First-principles data

Within DFT-r2SCAN, Ca4PrO(BO3)3 (space group Cm) (on the r2SCAN+D4 structure) (remark: of the electrons alone, at long wavelengths) is found to have a refractive index of 1.75 and a birefringence of 0.0324. hcp Co was studied in DFT-PBEsol, where its lattice constant a equals 2.457 Å and its lattice constant c equals 3.968 Å. In experiments on it, a = 2.51, c = 4.1 Å (α, hcp). 2H-WSe2 (space group P63/mmc) was studied in PBE+D3, where its volume equals 20 Å³ per atom. When WSe2 (P63/mmc) is measured, the volume is 20.15 Å³/atom (diffraction). Within RPBE, Ba4Ag3Ge20 (space group Pm-3n) is found to have an energy of formation of -0.2 eV per atom.